Simulation summary

Crystal & Symmetry & expt. & Theory & Result \\
\hline
LiFe2I6 & C2/c & - & r2SCAN+U+rVV10 & volume 38.3 Å³/atom \\
C7H6AgI2NS & P21/c & - & r2SCAN+rVV10 & mean Bader charge (Ag) 0.32 e; mean Bader charge (C) 0.08 e; mean Bader charge (N) -1.35 e; mean Bader charge (H) 0.18 e; mean Bader charge (S) 0.47 e; mean Bader charge (I) -0.52 e \\
C30H22N2 & P-1 & - & r2SCAN+rVV10 & nearest neighbours (C–H) 1.08 Å; nearest neighbours (C–N) 1.38 Å; nearest neighbours (C–C) 1.39 Å \\
NaCuF5 & C2/c & - & HSE06 & theoretical least direct gap 2.50 eV \\
β-Li3PO4 & - & Li3PO4 (Pnma): optical gap 8.16 eV (single crystal, 293 K, optical absorption edge at K = 100 cm-1) & HSE06 & theoretical least direct gap 8.13 eV; theoretical band gap with spin-orbit coupling 8.01 eV \\
La2TiS5 & Pnma & - & r2SCAN & mean Bader basin volume (La) 19.7 Å³; mean Bader basin volume (Ti) 9.4 Å³; mean Bader basin volume (S) 24.1 Å³ \\
TiRuPdAl & P4mm & - & r2SCAN & electrons per atom (filled shells, Ti 3d) 2.7; band centre from the Fermi level (filled shells, Ti 3d) -3.02 eV; electrons per atom (filled shells, Ru 4d) 7.5; band centre from the Fermi level (filled shells, Ru 4d) -3.17 eV; electrons per atom (filled shells, Pd 4d) 9.2; band centre from the Fermi level (filled shells, Pd 4d) -4.36 eV \\
Ta3V2Ru & P4/mmm & - & r2SCAN & unscreened plasma energy of free electrons 5.68 eV; least unscreened plasma energy over polarisations 4.10 eV; lowest plasmon 21.85 eV; plasmonic quality −ε1/ε2 at 633 nm 0.02; sunlight absorbed by an opaque piece 38 %; daylight through a 10 nm film 20 % \\